Crystal, Space group, System, Theory, Remark, Result, experiment
(11-20) Co2NiCu surface, R3m, 4.9 Å film, PBEsol, -, DOS near E_F (about ±0.2 eV) 1.036 states/eV per atom; spin polarization P close to the Fermi level -65.93 %; largest local spin magnetic moment μ_spin 1.893 μB, -
K2ScBiTe4, P2/m, "tin on the bismuth site (Sn_Bi), 1 in 4", r2SCAN+rVV10, "doubtful: the moment doesn't fit the electron count, so bands are partly filled on this k-mesh", calculated largest energy gap near the Fermi level 1.031 eV; calculated E_LUMO − E_HOMO 0.000 eV, -
rock-salt PuSb, -, -, WC, -, total magnetic moment per atom 2.5 μ_B/atom, "saturation moment per atom 0.34 μB (single crystal, 5 K, SQUID magnetization)"
hexagonal Gd2O3, P-3m1, -, RS-DDH, -, calculated largest energy gap near the Fermi level 5.619 eV; calculated E_LUMO − E_HOMO 5.619 eV; largest local spin magnetic moment μ_spin 6.913 μB, Gd2O3 (Ia-3): band gap 5.4 eV (at an unstated temperature)
FeSn2, Fmmm, "cadmium on the tin site (Cd_Sn) (site 2 of 2), 1 in 24", PBEsol, -, energy of substitution 0.5 eV, -
MgCd4S5, I-4m2, "P substituting for S (site 2 of 3), 1 in 15", r2SCAN, -, calculated largest energy gap near the Fermi level 1.675 eV; calculated E_LUMO − E_HOMO 0.000 eV, -
Co3Pt2Al, P4/mmm, -, PBEsol, -, elastic stiffness coefficient c13 193.1 GPa; elastic stiffness coefficient c33 264.4 GPa; elastic stiffness coefficient c44 160.6 GPa; largest local spin magnetic moment μ_spin 1.845 μB; Poisson's ratio (Voigt–Reuss–Hill average) 0.293; polycrystalline longitudinal sound velocity 5.271 km/s, -
(11-20) KIrS2 surface, P-3m1, 11.0 Å film, optB88-vdW, -, calculated E_gap 0.4 eV, -
HfCrRuAl, F-43m, "neutral ruthenium monovacancy (V_Ru), 32-atom cell", HSE06, -, calculated largest energy gap near the Fermi level 0.635 eV; calculated E_LUMO − E_HOMO 0.635 eV; total magnetic moment per cell 26 μB; largest local spin magnetic moment μ_spin 3.606 μB, -
(100) MgAgCu2 surface, I-4m2, 7.7 Å film, r2SCAN, -, surface formation energy 1.2 J m⁻², -
α-Pt2Si, -, "silver on the platinum site (Ag_Pt), 1 in 16", PBEsol, -, DOS near E_F (about ±0.4 eV) 0.273 states/eV per atom, -
CaYRh2, P4/mmm, "(110) surface, 9.5 Å film", PBEsol, -, work function 3.4 eV, -
ordered Ta0.5Nb0.5C, P4/nmm, -, PBEsol, -, DOS near E_F (about ±0.4 eV) 0.333 states/eV per atom, -
Cr3WMo2C6, P3m1, "manganese on the chromium site (Mn_Cr) (site 2 of 3), 16.7% Mn", r2SCAN, -, DOS near E_F (about ±0.4 eV) 0.324 states/eV per atom, -
BaLaTe2, R-3m, -, r2SCAN+rVV10, -, atomic volume 38 A^3/atom, -
RhIr2Te6, C2/m, -, HISS, -, calculated E_gap 0.0 eV, -
vacancy-ordered double perovskite K2TiCl6, -, "neutral copper interstitial (Cu_i), 36-atom cell", HSE06, doubtful: the result may have an error that comes from the set-up or the analysis, largest local spin magnetic moment μ_spin 0.302 μB, -
MoPd2, I4/mmm, "neutral oxygen interstitial (O_i), 27-atom cell, Pd-rich", HSE06, doubtful: it includes the strain energy of another functional's geometry, formation energy -0.5 eV, -
Li2IrSi3, P63/mmc, -, PBEsol, -, elastic stiffness coefficient c33 306.1 GPa; elastic stiffness coefficient c44 67.91 GPa; Poisson's ratio (Voigt–Reuss–Hill average) 0.251; polycrystalline longitudinal sound velocity 6.164 km/s; transverse acoustic velocity v_T in polycrystalline form 3.554 km/s; Debye temperature derived from elastic moduli 487.0 K, "Debye temperature 486 K (polycrystal, calorimetric, T^3 term of normal-state heat capacity below 7 K)"
(10-10) V2FePt6 surface, P-62m, 6.4 Å film, r2SCAN+rVV10, not the ground state; doubtful: it includes the strain energy of another functional's geometry, surface formation energy 2.5 J m⁻², -
MnAg2Au6Cu2, C2/m, -, MACE-MPA-0 (machine-learned potential), -, atomic volume 17 A^3/atom, -
(11-20) BaLaAu4 surface, P6/mmm, 4.8 Å film, r2SCAN, -, work function 3.8 eV, -
SnGe3, P2/m, "(100) surface, 20.5 Å film, hydrogen-capped", r2SCAN, doubtful: a label or description may not fit the structure that was computed, work function 4.4 eV, -
(100) MnPt2Cu6 surface, C2/m, 15.8 Å film, r2SCAN, not the ground state, work function 4.3 eV, -
NiPdPt6Ge4, Pm, -, r2SCAN, -, ρ 14.70 g/cm3; average nearest-neighbor distance 2.431 Å; lattice constant a 6.584 Å; cell parameter along the b axis 3.585 Å; unit cell dimension c 7.787 Å; conventional-cell β 91.25 deg, -
(110) Ni2CuAl surface, Pmmm, 6.2 Å film, r2SCAN, -, work function 4.9 eV, -
Hf2ZrNbN4, R-3m, "Sc substituting for Zr, 1 in 4", PBEsol, doubtful, DOS near E_F (about ±0.4 eV) 0.347 states/eV per atom, -
(100) Ta2RuSi2 surface, C2/m, 8.6 Å film, r2SCAN+rVV10, -, surface formation energy 2.7 J m⁻², -
(100) Zn2Ga2Al3 surface, C2/m, 17.1 Å film, BLYP, -, DOS near E_F (about ±0.2 eV) 0.358 states/eV per atom, -
Ba, -, "film, in (0001) orientation,, about 14 Å thick", PBEsol, -, lattice constant a 4.348 Å; average nearest-neighbor distance 4.311 Å; thickness excluding van der Waals radii 10.54 Å, -
Rh6SnPb, Cmmm, -, LDA (VWN), doubtful: it includes the strain energy of another functional's geometry, energy relative to the composition-weighted average of Rh3Sn and Rh3Pb in their I4/mmm forms 1.955 meV/atom, -
MgYAl4, P-3m1, "(10-10) surface, 9.5 Å film", HSE06, -, DOS near E_F (about ±0.2 eV) 0.443 states/eV per atom, -